Simulation summary

In experiments on CeO2 (Fm-3m), the highest zone-centre phonon is 462 cm⁻¹ (cubic fluorite, powder, Raman spectroscopy).
Q: What does PBEsol+D4 give for cubic ceric oxide (remark: without LO-TO splitting)?
A: The ω_max(Γ) is 441 1/cm.

Task: estimate the HSE03 result for intermetallic NbMo₃ (space group #71).
Answer: frequency of the lowest Γ-point optical mode (negative values denote imaginary frequencies) 181.9 1/cm